Formula; Space group; Case; observed; Method; Remark; Result
Cu3Au-type PtCu3; -; ε_biax = -0.75% in the (111) plane; -; SevenNet-l3i5 (machine-learned potential); -; lowest optical phonon frequency at Γ (imaginary shown as negative) 125.3 1/cm
Na2HgO2; I4/mmm; ε_biax = -4.5% in the (001) plane; -; DFT (PBEsol); -; "polycrystalline shear modulus in the Voigt-Reuss-Hill approximation 27.04 GPa; Young's modulus (Voigt–Reuss–Hill average) 71.41 GPa; elastic constant C11 111.8 GPa; elastic constant C12 41.66 GPa; elastic constant C13 30.99 GPa"
scheelite-type calcium selenate; -; in the CaMoO4 lattice; -; DFT (PBEsol); doubtful; directionally averaged hole effective mass (harmonic mean) 6.610 m₀
antifluorite Rb2Se; Fm-3m; -; -; GW (G₀W₀@PBEsol); -; calculated energy band gap 3.36 eV
ordered Ga0.5Al0.5N; P4/mmm; -1.5% strain applied along the [110] axis; -; DFT (PBEsol); -; mean transverse strain ε_trans 0.456 %
purple plague (AuAl2); Fm-3m; -; volume 18.00 Å³/atom (diffraction); DFT (r2SCAN); -; volume 18.1 Å³ per atom
MgCd2Se3; I-4m2; -; -; DFT (LDA); -; effective mass of electrons 0.10 m₀
zinc(II) selenide (ZnSe); -; -2% strain applied along the [111] axis; -; DFT (r2SCAN); -; "E_strained − E_unstrained 2.865 meV atom⁻¹; uniaxial stress σ (positive in tension) -2.019 GPa"
L12 Pt3Zn; Pm-3m; -; -; DFT (r2SCAN); -; ΔHf -0.36 eV/atom
In3PAsSb; Imm2; -; -; DFT (PBEsol); without LO-TO splitting; top zone-centre optical mode 284 1/cm
PtCuAl3; P3m1; in the CoCuAl3 lattice; -; DFT (r2SCAN); -; ρ0λ along c 18.82 10⁻¹⁶ Ω m²
rock salt calcium telluride; -; ε_biax = +1% in the (001) plane; unstrained CaTe (rocksalt, Fm-3m): bulk modulus 41.8 GPa; DFT (PBEsol); -; B0 38 GPa
KMgH3; Pm-3m; -2.25% uniaxial strain along [111], other dimensions held; -; PBE+D3(BJ); -; effective mass of electrons 0.36 m₀
galena (PbS); Fm-3m; started as rocksalt; bulk modulus 58.6 GPa (galena, single crystal, 298 K, adiabatic); PET-OMAD-S (machine-learned potential); -; B0 53 GPa
TiSiC2; R3m; -; -; MACE-MPA-0 (machine-learned potential); -; "elastic constant C44 57.32 GPa; Poisson's ratio (Voigt–Reuss–Hill average) 0.334"
YScN2; P3m1; -; -; rSCAN; doubtful: it includes the strain energy of another functional's geometry; ΔHf -1.90 eV/atom
rock-salt RbCl; Fm-3m; -; volume 35.60 Å³/atom (diffraction); DFT (PBEsol); -; volume 35.0 Å³ per atom
rock salt scandium arsenide; -; ε_biax = +2% in the (001) plane; -; PW91; -; N(E) within ~0.2 eV of EF 0.135 states/eV per atom
WMoGeSi; P3m1; -; -; PET-MAD-S 1.6 (machine-learned potential); -; B0 202 GPa
rock-salt TaC; Fm-3m; -1.6% biaxial strain in the (001) plane; unstrained TaC (Fm-3m): plasma energy 7.9 eV (fit to optical phase data); DFT (PBEsol); -; "N(E) within ~0.2 eV of EF 0.306 states/eV per atom; Fermi velocity averaged over the Fermi surface 9.770 10⁵ m/s; free-carrier plasma energy averaged over all directions 8.482 eV; in-plane Drude plasma frequency 8.536 eV; Drude ħω_p (c-axis component) 8.372 eV; orientation-averaged ρλ product 6.759 10⁻¹⁶ Ω m²"
cubic titanium monocarbide; -; -; Poisson's ratio 0.19 (ceramic, 298 K, hot-pressed, pulse echo overlap), longitudinal speed of sound 10.09 km/s (ceramic, 96% dense, pulse-echo ultrasonic), transverse speed of sound 6.1 km/s (ceramic, 96% dense, pulse-echo ultrasonic), Debye temperature 940 K (from elastic constants, per gram-atom basis, average or preferred value); DFT (PBEsol); -; "Poisson's ratio (Voigt–Reuss–Hill average) 0.212; polycrystalline longitudinal sound velocity 10.18 km/s; polycrystalline transverse sound velocity 6.157 km/s; Debye temperature from elastic constants 943.6 K"
CaCd2Sb2; P-3m1; -; -; PET-OMAD-S (machine-learned potential); -; "polycrystalline shear modulus in the Voigt-Reuss-Hill approximation 18.34 GPa; Young's modulus (Voigt–Reuss–Hill average) 48.26 GPa; elastic constant C11 82.21 GPa; elastic constant C12 35.00 GPa; elastic constant C13 24.12 GPa; elastic constant C33 66.60 GPa"
A15 Nb3Ga; Pm-3n; -; -; r2SCAN+SOC; -; N(E) within ~0.2 eV of EF 1.414 states/eV per atom
WP; P63/mmc; -; -; DFT (r2SCAN); -; "N(E) within ~0.2 eV of EF 0.358 states/eV per atom; Fermi velocity averaged over the Fermi surface 7.228 10⁵ m/s; free-carrier plasma energy averaged over all directions 6.087 eV; in-plane Drude plasma frequency 5.411 eV; Drude ħω_p (c-axis component) 7.253 eV; orientation-averaged ρλ product 10.40 10⁻¹⁶ Ω m²"
fcc Ir; Fm-3m; at 5 GPa; Ir (ccp, Fm-3m) at ambient pressure: resistivity 4.71 μΩ cm (273 K); DFT (r2SCAN); -; bulk resistivity at room temperature 4.4 uOhm cm
CsCl-type MgLa; -; +2% strain applied along the [001] axis; -; DFT (PBEsol); -; "N(E) within ~0.2 eV of EF 0.996 states/eV per atom; Fermi velocity averaged over the Fermi surface 3.692 10⁵ m/s; free-carrier plasma energy averaged over all directions 3.805 eV; in-plane Drude plasma frequency 3.772 eV; Drude ħω_p (c-axis component) 3.872 eV; orientation-averaged ρλ product 14.30 10⁻¹⁶ Ω m²"
α-tin; -; ε_biax = +1.5% in the (110) plane; -; DFT (PBE); -; N(E) within ~0.2 eV of EF 0.079 states/eV per atom
tin arsenide (SnAs); I4mm; -; SnAs (Fm-3m): resistivity 50 μΩ cm (298 K); DFT (PBEsol); -; bulk resistivity at room temperature 9.7 uOhm cm
hcp hafnium; P63/mmc; +2.25% shear deformation between [1-100] and [11-20]; -; DFT (r2SCAN); without LO-TO splitting; top zone-centre optical mode 94 1/cm
ordered In0.5Al0.5P; P-4m2; -2.4% strain applied along the [100] axis; In0.5Al0.5P (alloy, F-43m): smallest direct gap 2.61 eV (film, 6e+17 carriers per cm³, p-type cladding layer in laser structure, photoreflectance); DFT (PBE); -; calculated minimum direct band gap 1.470 eV
Zr2N2S; P-3m1; +1% biaxial strain in the (0001) plane; -; PBEsol on HSE06 bands + SOC; -; "isotropic average of the electron mobility at T = 300 K 193.2 cm²/Vs; mean electron mobility in the plane of strain at 300 K 229.3 cm²/Vs; μe at 300 K (⊥ strained plane) 121.2 cm²/Vs; μp at 300 K (isotropic average) 190.3 cm²/Vs; hole mobility at 300 K averaged over directions in the strained plane 177.8 cm²/Vs; mobility of holes along the normal to the strained plane at T = 300 K 215.2 cm²/Vs"
β-lithium antimonide; -; -; -; DFT (PBEsol); -; "directionally averaged hole effective mass (harmonic mean) 0.276 m₀; polycrystalline shear modulus in the Voigt-Reuss-Hill approximation 27.69 GPa; Young's modulus (Voigt–Reuss–Hill average) 65.27 GPa; elastic constant C11 48.58 GPa; elastic constant C12 26.50 GPa"